cubic LaYInAl [No. 216] by PBEsol → ΔH_f -0.4 eV per atom
CaICl [C2/m] by rVV10 → average electron effective mass 0.86 m_e
tetragonal VNi2Zn [No. 123] by PBEsol → ΔH_f -0.3 eV per atom
Ba4Te3O [Pm-3m] by r²SCAN → ΔH_f -1.9 eV per atom
hexagonal Mg5Pd [No. 189] by HSE06 → calculated energy band gap 0.0 eV
orthorhombic Pt3Au [No. 65] by r²SCAN → ρ(300 K) 10 μΩ cm
rhombohedral Hf2NbN2 [No. 166] by PET-MAD-S 1.6 (machine-learned potential) → ΔH_f -1.3 eV per atom
tetragonal BeHg2Zn2Se5 [No. 119], +2.4% strain along the [100] axis, no transverse cell relaxation by PBEsol → calculated energy band gap 0.3 eV
rhombohedral InGaB2N4 [No. 160] by HSE06 → calculated min. direct gap 1.931 eV
SnC [P3m1], +0.8% biaxial strain in the (0001) plane by optB88-vdW (remark: doubtful: the pseudopotential, basis or grid may have caused an error) → calculated energy band gap 1.6 eV
Li2O [Pnma], -2.4% biaxial strain in the (001) plane by r2SCAN+D3(BJ)-ATM → strain energy E_s 5.736 meV per atom, average in-plane stress (tensile positive) -5.396 GPa
ceria (cerium dioxide) [No. 225] by optPBE-vdW (remark: without LO-TO splitting) → top zone-centre optical mode 419 cm^-1 [experiment: highest zone-centre phonon = 462 cm⁻¹ (cubic fluorite, powder, Raman spectroscopy)]
β-Ge3N4 [P63/m] by MACE-MPA-0 (machine-learned potential) → atomic volume 13 Å^3/atom
rhombohedral SbInF6 [No. 148] by LDA → atomic volume 15 Å^3/atom
tetragonal RbCaH2F [No. 123], +0.8% [100] uniaxial strain by PBEsol → atomic volume 18 Å^3/atom
triclinic CuAgZnSiSTe3 [No. 1], +0.8% (001) biaxial strain by HSE06 → a-axis lattice constant 5.914 Å, lattice constant b 5.956 Å, c 7.207 Å, D_calc 5.387 g/cm^3, average nearest-neighbour interatomic distance 2.410 Å, distance from silver to the closest atom in its first coordination shell 2.532 Å
LiAgAl2Te4 [I-4] by LDA → calculated energy band gap 1.8 eV
trigonal GaAl2P3 [No. 156] by PET-OMAD-S+D3(BJ) (machine-learned potential) → atomic volume 20 Å^3/atom
monoclinic InGa2NSb2 [No. 8] by vdW-DF3-opt1 → N(E) within ~0.2 eV of E_F 0.159 states/eV per atom
tetragonal Cs3RbN6I2 [No. 75] by r²SCAN → atomic volume 30 Å^3/atom
triclinic SiAsS [No. 2], -1.2% [100] uniaxial strain by rev-vdW-DF2 (remark: without LO-TO splitting) → top zone-centre optical mode 520 cm^-1
SrCu4Sb2 [R-3m] by HSE12s → calculated energy band gap 0.0 eV
cubic TiNb2Ru [No. 216], external pressure of 9 GPa by N12 → N(E) within ~0.2 eV of E_F 0.958 states/eV per atom, average electron speed at the Fermi level 4.375 10⁵ m/s
orthorhombic RhNiCu2 [No. 25] by r²SCAN → D_calc 10.02 g/cm^3, average nearest-neighbour interatomic distance 2.521 Å, a-axis lattice constant 2.603 Å, lattice constant b 3.553 Å, c 5.175 Å, average Rh-site bond length (12 nearest neighbors) 2.578 Å